## triclinic C$_8$H$_6$O$_4$ (space group P$\bar{1}$)
r2SCAN+D3(BJ) results
lowest ω$_{opt}$(Γ) (< 0 if imaginary): 68.62 cm^-1

## orthorhombic inverse perovskite Ca$_3$OSi (space group Pnma), P = 4.5 GPa
DFT-HSE06 results
calculated energy band gap: 0.50 eV
experiment: Ca3OSi (Pnma) at ambient pressure: band gap 0.87 eV (powder, diffuse reflectance)

## rhombohedral Al$_2$Co$_4$CrMn (space group R$\bar{3}$m)
PBEsol+DMFT results
largest screened d-shell local moment in the paramagnetic phase: 3.281 μB
highest instantaneous on-site magnetic moment of the d electrons: 3.493 μB

## monoclinic Bi$_2$Se$_3$Sn$_3$Te$_3$ (space group C2/m)
DFT-PBEsol results
volume: 30.1 A^3/atom

## rhombohedral F$_6$InKLi$_2$ (space group R$\bar{3}$)
DFT-r2SCAN results
volume: 14.8 A^3/atom

## monoclinic CCl$_3$F$_3$Ge (space group C2/m)
r2SCAN+D3(BJ) results
volume: 21.7 A^3/atom

## rhombohedral AsISr$_2$ (space group R$\bar{3}$m)
DFT (LDA) results
directionally averaged hole effective mass (harmonic mean): 0.561 m_0

## InAl3NAs3 (space group Pmm2)
DFT-PBEsol results
calculated energy band gap: 0.32 eV

## cubic CaGeSe$_2$ (space group Fd$\bar{3}$m)
PET-OMat-S (machine-learned potential) results
volume: 25.0 A^3/atom

## trigonal Pb$_3$S$_9$SrTa$_2$ (space group P$\bar{3}$m1)
MS0 results
calculated energy band gap: 0.96 eV

## tetragonal CdH$_{10}$K$_6$Zn (space group I$\bar{4}$2m), (001)-plane biaxial strain: +2%, cell clamped out of plane
vdW-DF-C09 results
calculated energy band gap: 3.59 eV

## monoclinic PS$_5$W (space group C2/c)
DFT-HSE06 results
volume: 21.5 A^3/atom